hexagonal RbYTe2 [P6_3/mmc]
functional: GGA-PBEsol
volume: 35.9 Å³/atom

tetragonal Hf3ZrO8 [P-42m]
functional: DFT-LDA
volume: 10.6 Å³/atom

Fe3CoMn3 [Cm]
functional: GGA-PBEsol
remark: doubtful
volume: 10.0 Å³/atom

trigonal Ga3AlP4 [P3m1], +1% uniaxial strain along [0001]
functional: GFN1-xTB (tight binding)
volume: 22.4 Å³/atom

trigonal Si3H [P-3m1], +2% biaxial strain in the (0001) plane
functional: DFT-LDA
volume: 17.7 Å³/atom

Cd2SnZnO4 [Amm2], at 6 GPa
functional: MACE-MPA-0+D3(BJ) (machine-learned potential)
volume: 13.2 Å³/atom

trigonal SnSSe [P-3m1]
functional: PET-OMat-S+D3(BJ) (machine-learned potential)
volume: 24.1 Å³/atom

rhombohedral Li2TaNbO6 [R3]
functional: CHGNet 0.3.0 (machine-learned potential)
volume: 11.0 Å³/atom

hexagonal ScTi6Sn6 [P6/mmm]
functional: SevenNet-0 (machine-learned potential)
volume: 20.9 Å³/atom

orthorhombic Hf2VCN2 [Imm2], -3% biaxial strain in the (010) plane
functional: GGA-PBEsol
remark: not the ground state; doubtful
volume: 10.3 Å³/atom

Ge3Si [P3m1], +2.4% biaxial strain in the (0001) plane
functional: MACE-MPA-0 (machine-learned potential)
volume: 23.6 Å³/atom

tetragonal Al5PAs4 [I-4]
functional: GFN1-xTB (tight binding)
volume: 21.6 Å³/atom

tetragonal Fe3PtNi2 [P4/mmm]
functional: GGA-PBE
volume: 12.3 Å³/atom

epsilon-cobalt monosilicide
functional: GGA-PBEsol
volume: 10.5 Å³/atom

monoclinic TaVMoO8 [Cm], -4.5% biaxial strain in the (100) plane
functional: PET-OMat-S (machine-learned potential)
volume: 13.0 Å³/atom

griceite (lithium fluoride)
functional: r²SCAN
volume: 7.9 Å³/atom
expt.: volume 8.17 Å³/atom (diffraction)

hexagonal MgCo6Ge6 [P6/mmm], +0.5% biaxial strain in the (10-10) plane
functional: GGA-PBE
volume: 13.3 Å³/atom
expt.: unstrained MgCo6Ge6 (P6/mmm): volume 13.27 Å³/atom (diffraction)

hexagonal TiReGe [P-62m], +2% uniaxial strain along [11-20]
functional: GGA-PBE
volume: 15.4 Å³/atom

hexagonal InVP2Br2 [P-6m2], -0.5% biaxial strain in the (0001) plane
functional: PBE+D3(BJ)
volume: 22.6 Å³/atom

half-Heusler LuNiSb [F-43m], +3.6% biaxial strain in the (111) plane
functional: MACE-MPA-0 (machine-learned potential)
volume: 21.3 Å³/atom
expt.: unstrained LuNiSb (F-43m): volume 20.04 Å³/atom (diffraction)

GeCSi6 [R3], -3% biaxial strain in the (0001) plane
functional: r²SCAN
volume: 15.5 Å³/atom

orthorhombic indium oxyfluoride (InOF) [Fddd]
functional: PET-OMat-S (machine-learned potential)
volume: 13.2 Å³/atom
expt.: volume 12.48 Å³/atom (diffraction)

rhombohedral SnSeTe [R3m]
functional: rev-vdW-DF2
volume: 29.3 Å³/atom

tetragonal Ba2MnHgS4 [P4/mmm], no spin
functional: GGA-PBE
volume: 27.7 Å³/atom